Benchmark for scheelite RbReO4

### Lattice constant c
| source | value | notes |
|---|---|---|
| experiment | 13.258 Å | powder XRD |
| HSE06 | 13.29 Å | calculated |
| GGA-PBE | 13.49 Å | calculated |
| r²SCAN | 12.99 Å | calculated |

### Density
| source | value | notes |
|---|---|---|
| experiment | 4.99 g/cm³ | H0_4 |
| GGA-PBE | 4.57 g/cm³ | calculated |
| optB86b-vdW | 4.98 g/cm³ | calculated |
| r²SCAN+rVV10 | 5.15 g/cm³ | calculated |
| r²SCAN | 4.95 g/cm³ | calculated |
| HSE06 | 4.716 g/cm³ | calculated |